First-principles data

rhombohedral MgGeO3 (magnesium metagermanate) (R32, rhombohedral) ((11-20) biaxial strain, ε = +0.8%) was studied in r²SCAN, where its a equals 5.014 Å, its c equals 13.46 Å, its calculated density equals 4.962 g/cc, its average nearest-neighbor distance equals 1.929 Å, its minimum first-shell coordination distance d_min of Mg equals 1.975 Å and its longest Mg bond length in the first coordination shell equals 2.196 Å. Experiment gives unstrained MgGeO3 (ilmenite, R-3) a density of 4.97 g/cm³.
Within r²SCAN, trigonal InGa2Sb3 (P3m1, trigonal) is found to have an a of 4.422 Å, a c of 21.95 Å, a calculated density of 5.535 g/cc and an average nearest-neighbor distance of 2.691 Å.
Within r²SCAN, orthorhombic Ge5Si3 (Pmm2, orthorhombic) (-0.75% uniaxial strain parallel to [100]) is found to have an a of 3.915 Å, a unit-cell parameter b of 7.894 Å, a c of 5.580 Å, a calculated density of 4.308 g/cc, an average nearest-neighbor distance of 2.402 Å and a minimum first-shell coordination distance d_min of Ge of 2.396 Å.
MoB (I41/amd) (-1.2% biaxial strain in the (110) plane) was studied in DFT-LDA, where its a equals 3.081 Å, its c equals 16.63 Å, its calculated density equals 8.985 g/cc, its average nearest-neighbor distance equals 2.054 Å, its minimum first-shell coordination distance d_min of B equals 1.841 Å and its longest B bond length in the first coordination shell equals 1.841 Å. In the lab, unstrained MoB (tetragonal, I41/amd) shows a = 3.11, c = 16.95 Å and a density of 8.77 g/cm³ (X-ray density).
Within GGA-PBE, ramsdellite manganese dioxide (Pnma, orthorhombic) is found to have an a of 9.290 Å, a unit-cell parameter b of 2.870 Å, a c of 4.599 Å, a calculated density of 4.709 g/cc and an average nearest-neighbor distance of 1.890 Å. When it is measured, a = 9.32, b = 2.85, c = 4.46 Å (diffraction, on the paper's own axes) and the density is 4.83 g/cm³ (ramsdellite, measured specific gravity).
Ta2O5 (Pmmn) (-0.5% biaxial strain in the (001) plane) was studied in GGA-PBE, where its a equals 3.850 Å, its unit-cell parameter b equals 13.06 Å, its c equals 3.917 Å, its calculated density equals 7.451 g/cc, its average nearest-neighbor distance equals 1.911 Å and its minimum first-shell coordination distance d_min of Ta equals 1.870 Å. Experiment gives unstrained Ta2O5 (tantite) a density of 8.45 g/cm³ (calculated from X-ray cell).
tetragonal Ba2RuTaO6 (P4/mmm, tetragonal) ((001) biaxial strain, ε = +1%) was studied in GGA-PBE, where its a equals 4.136 Å, its c equals 8.097 Å, its calculated density equals 7.823 g/cc, its average nearest-neighbor distance equals 2.179 Å, its minimum first-shell coordination distance d_min of Ru equals 2.068 Å and its longest Ru bond length in the first coordination shell equals 2.084 Å.
Within GGA-PBEsol, Al2AsSb (R3m) is found to have an a of 4.182 Å, a c of 20.54 Å, a calculated density of 4.014 g/cc and an average nearest-neighbor distance of 2.514 Å.
NbMo2N3 (P-3m1) was studied in r²SCAN, where its a equals 2.877 Å, its c equals 17.18 Å, its calculated density equals 8.810 g/cc and its average nearest-neighbor distance equals 2.187 Å.
Within rev-vdW-DF2, hexagonal WTiSe2Te2 (P-6m2, hexagonal) ((0001) biaxial strain, ε = +1%) is found to have an a of 3.556 Å, a c of 13.12 Å, a calculated density of 7.453 g/cc, an average nearest-neighbor distance of 2.670 Å, a minimum first-shell coordination distance d_min of Ti of 2.595 Å and a longest Ti bond length in the first coordination shell of 2.595 Å.
hexagonal WMoN2 (P6_3/mmc, hexagonal) ((0001) biaxial strain, ε = -1.5%) was studied in r²SCAN, where its a equals 2.810 Å, its c equals 11.59 Å, its calculated density equals 12.90 g/cc, its average nearest-neighbor distance equals 2.149 Å, its minimum first-shell coordination distance d_min of W equals 2.123 Å and its longest W bond length in the first coordination shell equals 2.123 Å.
monoclinic HfSnS2Se2 (Cm, monoclinic) was studied in GGA-PBEsol, where its a equals 12.81 Å, its unit-cell parameter b equals 7.480 Å, its c equals 7.322 Å, its calculated density equals 5.911 g/cc, its average nearest-neighbor distance equals 2.579 Å and its interaxial angle β in the conventional cell equals 123.7 deg.
Fe9Ni3C5 (P-62m) was studied in GGA-PBE, where its a equals 8.271 Å and its c equals 2.619 Å.
Within GGA-PBEsol, orthorhombic MnCoPdNi (Pmmm, orthorhombic) ((001) biaxial strain, ε = -1%) is found to have an a of 3.565 Å, a unit-cell parameter b of 3.580 Å, a c of 3.710 Å, a calculated density of 9.783 g/cc, an average nearest-neighbor distance of 2.526 Å and a minimum first-shell coordination distance d_min of Co of 2.526 Å.
tetragonal KLaIrO4 (I4mm, tetragonal) was studied in GGA-PBEsol, where its a equals 3.905 Å, its c equals 12.51 Å, its calculated density equals 7.557 g/cc, its average nearest-neighbor distance equals 2.105 Å, its minimum first-shell coordination distance d_min of Ir equals 1.973 Å and its longest Ir bond length in the first coordination shell equals 2.054 Å.
monoclinic Sn4S5Se3 (Cm, monoclinic) (4 GPa) was studied in PBE+D3(BJ), where its a equals 23.11 Å, its unit-cell parameter b equals 3.677 Å, its c equals 6.353 Å, its calculated density equals 5.569 g/cc, its average nearest-neighbor distance equals 2.595 Å and its minimum first-shell coordination distance d_min of Se equals 2.664 Å.
Within GGA-PBEsol, cubic Cu2NiSn (Fm-3m, cubic) is found to have an a of 5.973 Å, a calculated density of 9.489 g/cc and an average nearest-neighbor distance of 2.587 Å. Experimentally, Cu2NiSn (Fm-3m) has a = 5.966 Å.
trigonal Mg4CdZnO6 (P-3m1, trigonal) (+1% uniaxial strain parallel to [11-20]) was studied in GGA-PBEsol, where its a equals 3.040 Å, its c equals 14.99 Å, its calculated density equals 5.102 g/cc, its average nearest-neighbor distance equals 2.125 Å, its minimum first-shell coordination distance d_min of O equals 2.094 Å and its longest O bond length in the first coordination shell equals 2.329 Å.
Within r²SCAN, tetragonal Li2IBr (P4/mmm, tetragonal) is found to have an a of 4.106 Å, a c of 5.764 Å, a calculated density of 3.771 g/cc and an average nearest-neighbor distance of 2.882 Å.
cubic Li23Gd6C (Fm-3m, cubic) was studied in PBE+U, where its a equals 13.92 Å.
Within PBE+U, orthorhombic KVO3 (potassium metavanadate) (Pbcm, orthorhombic) is found to have an a of 5.392 Å, a unit-cell parameter b of 10.89 Å and a c of 5.782 Å. Experimentally, it has a = 5.176, b = 10.794, c = 5.68 Å (diffraction, on the paper's own axes).
Within GGA-PBEsol, hexagonal Sr2Y2CP2 (P-6m2, hexagonal) (+1.5% uniaxial strain parallel to [1-100]) is found to have an a of 4.170 Å, a c of 12.38 Å, a calculated density of 3.849 g/cc, an average nearest-neighbor distance of 2.722 Å, a minimum first-shell coordination distance d_min of Y of 2.389 Å and a longest Y bond length in the first coordination shell of 2.919 Å.
Within rev-vdW-DF2, orthorhombic WMoSTe3 (Imm2, orthorhombic) is found to have an a of 3.452 Å, a unit-cell parameter b of 27.70 Å, a c of 5.975 Å, a calculated density of 8.076 g/cc, an average nearest-neighbor distance of 2.630 Å and a minimum first-shell coordination distance d_min of W of 2.726 Å.
Within GGA-PBE, trigonal WNb2C3 (P-3m1, trigonal) (5 GPa) is found to have an a of 3.129 Å, a c of 7.657 Å, a calculated density of 10.37 g/cc, an average nearest-neighbor distance of 2.202 Å, a minimum first-shell coordination distance d_min of Nb of 2.219 Å and a longest Nb bond length in the first coordination shell of 2.233 Å.